According to non-SCC DFTB (tight binding), 6H-SiC (P6$_{3}$mc) has a volume per atom of 10.5 Å³/atom. In experiments on SiC (P63mc), the volume is 10.36 Å³/atom (6-layer polytype, diffraction).

At the LDA level, tetragonal PbSnSTe (P4/mmm) (external pressure of 1.5 GPa) shows a volume per atom of 27.7 Å³/atom.